We ran Slack's formula on r²SCAN+U's elastic constants on Ba₂VO₄ (P2₁/c) and found that its lattice thermal conductivity at 300 K by Slack's formula is 1.7 W/(m K).

We ran Slack's formula on r²SCAN+U's elastic constants on Mg₃FeO₄ (C2/m) and found that its lattice thermal conductivity at 300 K by Slack's formula is 37.56 W/(m K).

When lanthanum beryllate (C2/c) is calculated with Slack's formula on r²SCAN's elastic constants, the lattice thermal conductivity at 300 K by Slack's formula is 8.6 W/(m K). Experiment gives it a thermal conductivity of 0.047 W/(cm K), or 4.7 W/(m K) (monoclinic, single crystal).

When NiAsO3 (P1) is calculated with Slack's formula on r²SCAN's elastic constants, the lattice thermal conductivity at 300 K by Slack's formula is 5.43 W/(m K).

When LiNd₆O₄(BO₃)₃F₂ (C2/c) is calculated with Slack's formula on r²SCAN's elastic constants, the lattice thermal conductivity at 300 K by Slack's formula is 2.5 W/(m K).

We ran Slack's formula on r²SCAN's elastic constants on MgZnS2 (Pna21) and found that its lattice thermal conductivity at 300 K by Slack's formula is 1.94 W/(m K).

We ran Slack's formula on r²SCAN+U's elastic constants on Cu₂Nb₂O₇ (P1̄) and found that its lattice thermal conductivity at 300 K by Slack's formula is 2.2 W/(m K).

When HfV2O6 (C2/m) is calculated with Slack's formula on r²SCAN+U's elastic constants, the lattice thermal conductivity at 300 K by Slack's formula is 4.3 W/(m K).

When delta-Lu₆UO₁₂ is calculated with Slack's formula on r²SCAN's elastic constants, the lattice thermal conductivity at 300 K by Slack's formula is 3.2 W/(m K).

When MnVSbO₆ (Pbcn) is calculated with Slack's formula on r²SCAN+U's elastic constants, the lattice thermal conductivity at 300 K by Slack's formula is 4.0 W/(m K).

We ran Slack's formula on r²SCAN's elastic constants on calcium gallogermanate (C2) and found that its lattice thermal conductivity at 300 K by Slack's formula is 2.0 W/(m K).

We ran Slack's formula on r²SCAN+rVV10's elastic constants on chalcopyrite AGSe and found that its lattice thermal conductivity at 300 K by Slack's formula is 0.627 W/(m K). As measured, it has a thermal conductivity of 1.1 W/(m K) (295 K, earlier value).